isotropic Eliashberg theory in PBEsol run on MgCu2-type BaPt2 finished: superconducting temperature by isotropic Eliashberg theory = 0.0 K
r2SCAN+rVV10 run on CsPtTlP2 (Cmcm, No. 63) finished: volume = 27.9 Å³ per atom
HSE run on CsIO3 (R3m) finished: theoretical least direct gap = 4.30 eV [measured: band gap = 4.2 eV (powder)]
r²SCAN run on corundum-type diindium trioxide (R-3c, No. 167) finished: density = 7.23 g/cm³, energy above competing phases = 21 meV/atom, cohesive energy = 4.49 eV/atom [measured: density = 7.311 g/cm³ (hexagonal); In2O3 (Ia-3): cohesive energy = 4.49 eV per atom]
Boltzmann equation in r2SCAN run on K2ZnO2 (Ibam, No. 72), temperature: 300 finished: mean lattice thermal conductivity in r2SCAN at 300 K = 1.57 W/(m K)
r²SCAN run on KNaB2O4 (C2, No. 5) finished: net moment = 0.00 μB per atom
r2SCAN+rVV10 run on Mg2PdIn2 (P4/mmm) finished: density = 6.34 g/cm³, energy above competing phases = 32 meV/atom, cohesive energy = 3.03 eV/atom, states at Fermi level = 0.29 per eV per atom
r2SCAN+rVV10 run on Ag2TiCl6 (P-31m, No. 162) finished: energy of formation = -1.34 eV per atom